DFT results

When BaHgGe2O6 in P-1, #2 is calculated with PET-MAD, harmonic, on a structure that the potential relaxed and DFT didn't, the minimum optical mode frequency at Γ from a machine-learning force field (MLFF, imaginary modes negative) is 48 1/cm, the highest zone-centre mode wavenumber from an ML force field neglecting LO/TO splitting is 835 1/cm, the lowest phonon frequency at cell-doubling wavevectors from a machine-learning potential (negative if imaginary) is 33 1/cm, the most negative phonon frequency (MLIP, 0 if no imaginary modes) is 0 1/cm, the upper limit of the phonon spectrum predicted by an ML potential is 858 1/cm and the MLIP-predicted mean phonon wavenumber is 343 1/cm.

We ran r²SCAN on Ge3Se7 in Cc, #9 and found that its total magnetic moment per atom is 0.00 μB per atom.

When FeInHf2O6 (iron indium hafnium oxide) in Ibca, #73 is calculated with r2SCAN+U (remark: the magnetic order is undecided), the total magnetic moment per atom is 0.00 μB per atom.

We ran r2SCAN+rVV10 on intermetallic NiAgZnBi2 in P1, #1 and found that its mass per unit volume is 9.55 g/cm^3, its decomposition energy (negative if stable) is 56 meV atom⁻¹, its cohesive energy (E_coh) is 3.02 eV per atom and its D(EF) is 0.26 per eV per atom.

We ran derived from diffusion Monte Carlo on cohesion (with LDA's fixed nodes) and from the RPA on formation and cohesion (on r2SCAN's orbitals) on BaI2 (barium iodide) in Fm-3m, #225 and found that its RPA underestimate of E_coh is 0.22 eV per atom.

We ran r2SCAN+U on Ba4Ni2ScRuO12 in R3m and found that its mass per unit volume is 6.24 g/cm^3 and its decomposition energy (negative if stable) is 19 meV atom⁻¹.

When ordered Ge0.625Si0.375O2 in P3121, #152 is calculated with r²SCAN, the total magnetic moment per atom is 0.00 μB per atom.

When ordered CsSn0.5Ge0.5Cl3 in R3m, #160 is calculated with HSEsol, the calculated smallest direct band-gap energy Eg,dir is 2.37 eV and the mass per unit volume is 3.39 g/cm^3.

We ran r²SCAN on the (100) surface of MgZn3O4 in I4/mmm and found that its surface energy per unit area is 0.90 J/m^2.

We ran r2SCAN+U on SrCo2GeO6 in P21/c, #14 and found that its formation enthalpy is -1.84 eV per atom.

When ScAlNb2Te6 in Cm is calculated with r2SCAN+rVV10, the mass per unit volume is 5.96 g/cm^3, the decomposition energy (negative if stable) is 68 meV atom⁻¹ and the cohesive energy (E_coh) is 4.37 eV per atom.

When PtS in P42/m is calculated with HSE, the volume is 17.1 Å3/atom. Experimentally, PtS (P42/mmc) has a volume of 18.36 Å³/atom (diffraction).

When GaGeF7 in P-1, #2 is calculated with r2SCAN+rVV10, the volume is 11.3 Å3/atom.

We ran r2SCAN+rVV10 on BaAgSb (barium silver antimonide) in P-6m2, #187 and found that its volume is 31.4 Å3/atom. In experiments on BaAgSb (P63/mmc), the volume is 30.99 Å³/atom (diffraction).

When Mg3MoN4 in P63mc is calculated with HSE, the calculated smallest direct band-gap energy Eg,dir is 4.38 eV.

We ran r²SCAN on intermetallic Fe4CoNi3 in Im-3m, #229 and found that its total magnetic moment per atom is 2.04 μB per atom.

When ScSi3 in Cmcm is calculated with r²SCAN, the formation enthalpy is -0.27 eV per atom.

We ran r²SCAN on Cu2PtRuO5 (copper platinum ruthenium oxide) in P2/m, #10 and found that its volume is 11.2 Å3/atom.

When AuAlWO6 (gold aluminum tungsten oxide) in P-1, #2 is calculated with r²SCAN, the mass per unit volume is 7.81 g/cm^3, the decomposition energy (negative if stable) is 74 meV atom⁻¹ and the cohesive energy (E_coh) is 5.47 eV per atom.

We ran r2SCAN+U on CsCoO2 in C2/c and found that its volume is 19.1 Å3/atom.

When ZnTiSb2O6 in P-1, #2 is calculated with r2SCAN+rVV10, the total magnetic moment per atom is 0.00 μB per atom.

When Sr5GeAs2 in Pnma is calculated with r²SCAN, the calculated smallest direct band-gap energy Eg,dir is 0.55 eV.

We ran r²SCAN on Sr4CoFeN4 in Pnma and found that its total magnetic moment per atom is 0.00 μB per atom.

When Mg5P3I in Pmma, #51 is calculated with HSE, the calculated smallest direct band-gap energy Eg,dir is 2.37 eV and the bandgap calculated with spin–orbit coupling (SOC) is 2.24 eV.